When selenium substituting for oxygen (Se(O)) (site 3 of 3) in monoclinic Lu2Si2O7 (space group C2/m) (sublattice concentration 1/28) is calculated with DD-r2SCANH, the calculated maximum gap around the Fermi energy is 6.581 eV and the calculated HOMO-LUMO gap is 6.581 eV. As measured, undoped Lu2Si2O7 (C2/m) has an optical gap of 7.15 eV (10 K, exciton peak in synchrotron VUV luminescence excitation).
We ran hybrid DFT (HSE06) on chromium substituting for silver (Cr(Ag)) in delafossite AgInO2 (x_Cr = 25%) (remark: doubtful: the moment doesn't fit the electron count, so bands are partly filled on this k-mesh) and found that its calculated maximum gap around the Fermi energy is 0.615 eV, its calculated HOMO-LUMO gap is 0.000 eV, its total magnetic moment per cell is 4.75 Bohr magnetons and its largest atomic spin magnetic moment is 3.466 Bohr magnetons. In the lab, undoped AgInO2 (R-3m) shows a band gap of 2.0 eV.
When a neutral tellurium vacancy (V(Te)) (site 5 of 6) in monoclinic Cd8SSeTe6 (space group Cm) (supercell of 32 atoms) is calculated with evGW0@PBEsol, the calculated maximum gap around the Fermi energy is 1.175 eV and the calculated HOMO-LUMO gap is 1.175 eV.
We ran LC-ωPBE on trigonal MgHgZn4Te6 (space group P3m1) and found that its calculated maximum gap around the Fermi energy is 6.016 eV and its calculated HOMO-LUMO gap is 6.016 eV.
When gold substituting for zinc (Au(Zn)) (site 2 of 3) in α-Zn3P2 (sublattice concentration 1/24) is calculated with hybrid DFT (HSE06), the calculated maximum gap around the Fermi energy is 0.805 eV and the calculated HOMO-LUMO gap is 0.000 eV. In experiments on undoped Zn3P2 (P42/nmc), the band gap is 1.5 eV.
When Cl substituting for C (site 2 of 5) in SiC (space group P3m1) (1 in 20) is calculated with hybrid DFT (HSE06) (remark: doubtful: the cell, or its vacuum, may be too small for this result), the calculated maximum gap around the Fermi energy is 1.791 eV and the calculated HOMO-LUMO gap is 0.000 eV. Experimentally, undoped SiC (phase not stated) has a band gap of 3.26 eV.
We ran BEEF-vdW on monoclinic SrCa2PbTe4 (space group P2/m) and found that its calculated maximum gap around the Fermi energy is 2.158 eV and its calculated HOMO-LUMO gap is 2.158 eV.
When bromine substituting for sulfur (Br(S)) in rhombohedral Sc3CrS6 (space group R-3) (x_Br = 16.7%) is calculated with hybrid DFT (HSE06) (remark: doubtful), the calculated maximum gap around the Fermi energy is 2.002 eV.